WNbS2Te2, nanosheet by DFT-PBEsol (remark: without LO-TO splitting) -> highest-frequency Γ mode without LO–TO splitting 348 cm-1
willemite-II silicon nitride in I-43d, -0.5% equibiaxial strain in (111) by DFT-PBE (remark: without LO-TO splitting) -> highest-frequency Γ mode without LO–TO splitting 916 cm-1 [experiment: unstrained Si3N4 (P63/m): highest zone-centre phonon = 1047 cm⁻¹ (Raman)]
ZnH2O2, nanosheet by DFT-PBEsol (remark: without LO-TO splitting) -> highest-frequency Γ mode without LO–TO splitting 3782 cm-1
HgZn3S3Se in P3m1 by DFT-r2SCAN (remark: without LO-TO splitting) -> highest-frequency Γ mode without LO–TO splitting 336 cm-1
forsterite (Mg2SiO4) in Pnma, at 3 GPa by DFT-PBEsol (remark: without LO-TO splitting) -> highest-frequency Γ mode without LO–TO splitting 981 cm-1 [experiment: Mg2SiO4 (Pnma) at ambient pressure: highest zone-centre phonon = 987 cm⁻¹ (single crystal, infrared reflectivity)]
Cu3AgBr4 in P-43m by PET-OMAD-S+D3(BJ) (machine-learned potential) (remark: without LO-TO splitting) -> highest-frequency Γ mode without LO–TO splitting 188 cm-1
Sb4GaVS10 in Cm by DFT-PBE (remark: without LO-TO splitting) -> highest-frequency Γ mode without LO–TO splitting 456 cm-1
GaAl2Br9 in P-3m1 by PET-MAD-S 1.6 (machine-learned potential) (remark: without LO-TO splitting) -> highest-frequency Γ mode without LO–TO splitting 297 cm-1